Compound	Symmetry	System	Theory	Remark	Calculated band gap [eV]	experiment
magnesium aluminum nitride Mg₃Al₂N₄	C2/c	-	HSE06	-	4.13	-
Sn2As2Te5	P-3m1	-	r²SCAN+rVV10	-	0.14	-
corundum-type Mg₄Nb₂O₉	-	-	DD-r²SCANH with spin-orbit coupling	-	6.45	-
Sr₄OF₆	P4₂/nmc	-	r2SCAN	-	4.37	-
K2MoO4	C2/m	-	HSE06	-	6.02	-
gallium aluminum oxide Ga₇AlO₁₂	P1̄	-	DD-r²SCANH with spin-orbit coupling	-	5.86	-
yttrium vanadium oxide YVO₄	Cmcm	-	an optimally tuned hybrid with spin-orbit coupling	-	5.65	YVO4 (I41/amd): band gap 3.8 eV
1T-RhTe₂	P3̄m1	-	r²SCAN+D4	-	0.00	RhTe2 (pyrite type, Pa-3): band gap 0 eV (a metal, no gap)
CuPt-ordered InGaP2	R3m	-	DD-RSH-CAM with spin-orbit coupling	-	1.53	band gap 1.85 eV (CuPt-ordered, 298 K, ordered alloy, smallest gap observed)
Zr₈NbSi₇O₃₂	I4̄	-	PBE0	-	2.54	-
γ-CuBr	F4̄3m	-	HSE06	-	2.22	band gap 2.99 eV (zincblende)
ThNF	R3̄m	start: r²SCAN	GW (G₀W₀@r²SCAN)	-	3.82	band gap 3.0 eV (approximate experimental value)
Ag₄Ga₃Ru(SO₄)₈	C2/m	-	r²SCANh	-	1.97	-
Rb₆Si₁₀O₂₃	Amm2	-	HSE06	-	6.27	-
gallium aluminum antimonide GaAlSb₂	P4̄m2	-	HSE06	-	1.07	-
magnesium oxide MgO	Pm3̄m	-	DD-RSH-CAM	-	5.68	MgO (Fm-3m): band gap 7.8 eV (direct)
magnesium niobium nitride Mg₂NbN₃	P2₁/c	-	G0W0 with spin-orbit coupling	-	2.43	-
silver copper aluminum telluride AgCu₃Al₄Te₈	P1	-	an optimally tuned hybrid with spin-orbit coupling	-	2.41	-
HgZn3Te4	I-42m	-	DD-r²SCANH with spin-orbit coupling	-	1.48	-
defect chalcopyrite CdAl2S4	I-4	-	r2SCAN	-	3.36	band gap 3.82 eV (single crystal, 295 K, transmittance and reflectance)
wurtzite MgTe	P6₃mc	-	DD-RSH-CAM with spin-orbit coupling	-	3.79	band gap 3.49 eV (β, wurtzite, direct)
ZrSn(BO₃)₂	R3̄	-	HSE06	-	4.60	-
potassium thulium mercury sulfide KTmHgS₃	Cmcm	-	HSE06	4f levels left out	2.95	-
hexagonal Al₄SiC₄	-	-	evGW0	-	2.28	band gap 2.5 eV (hexagonal wurtzite-type Al4SiC4, phase modulated spectroscopic ellipsometry)